First-principles data

B4N3P [Pmm2] by PBE+D3(BJ) -> effective mass of electrons 0.59 m0
La3Ti3Al2C2 [P4mm] by PET-OMat-S (machine-learned potential) -> minimum optical phonon frequency ω_min at the Γ point (imaginary modes negative) -39.16 1/cm
W3Re [P4/mmm] by PET-OMat-S (machine-learned potential) -> shear modulus (VRH average) 136.7 GPa, Hill-averaged Young's modulus 356.4 GPa, elastic stiffness constant C11 489.1 GPa, elastic stiffness constant C12 195.1 GPa, elastic stiffness constant C13 222.0 GPa, elastic stiffness constant C33 465.2 GPa
SrGeMoO6 [P312], -0.75% (11-20) biaxial strain by DFT (PBE) -> volume 13.7 Å³/atom
Mn2Co4GeSb [R-3m], -2% (0001) biaxial strain by DFT (PBE) -> theoretical band-gap energy 0.00 eV
Ga6AlP2As5 [Cm], +1% uniaxial strain along [100] by SevenNet-l3i5 (machine-learned potential) -> volume 22.9 Å³/atom
ordered Mg0.25Hg0.25Zn0.5Te [Cm] by DFT (PBE) -> mean bond length between the Mg site and its 4 nearest neighbours 2.804 Å
CuPt-ordered InP0.5As0.5, [0001] axis strained uniaxially by +1% by PBE+D3(BJ) (remark: without LO-TO splitting) -> highest Γ-point phonon frequency 299 1/cm
Hf2ZrTi3H6 [Pm], [001] axis strained uniaxially by -1.2% by DFT (PBE) -> electronic DOS in a window of about ±0.4 eV centered on the Fermi energy 0.596 states/eV per atom, total energy per atom referenced to zero strain 0.948 meV per atom, uniaxial stress (tension positive) -2.037 GPa
ordered Mg0.5Zn0.5S0.25Se0.75 [P3m1], +1% (0001) biaxial strain by DFT (PBEsol) (remark: without LO-TO splitting) -> highest Γ-point phonon frequency 332 1/cm
ordered W0.5Mo0.5Te2, isolated sheet, under an in-plane biaxial strain of -2.4% by DFT (PBE) -> mean NN distance 2.725 Å, vertical distance between the top and bottom atoms 3.696 Å, minimum first-shell coordination distance d_min of Te 2.724 Å, maximum first-shell Te–neighbour separation r_max 2.729 Å
Si2CO6 [C222] by MACE-MPA-0+D3(BJ) (machine-learned potential) (remark: without LO-TO splitting) -> highest Γ-point phonon frequency 1221 1/cm
BeLa2As2Te [P-6m2] by DFT (r2SCAN) -> volume 34.0 Å³/atom
FeS [P4/nmm] by DFT (LDA) -> volume 15.0 Å³/atom [experiment: volume 17.03 Å³/atom (298 K, diffraction)]
ordered Sr0.5Ca0.5NbO3 [Imm2] by SevenNet-l3i5 (machine-learned potential) (remark: without LO-TO splitting) -> highest Γ-point phonon frequency 608 1/cm
Zr2Sn2SSe7, sheet, +2.4% uniaxial strain in its plane, at right angles to a shortest lattice vector by WC -> theoretical band-gap energy 0.00 eV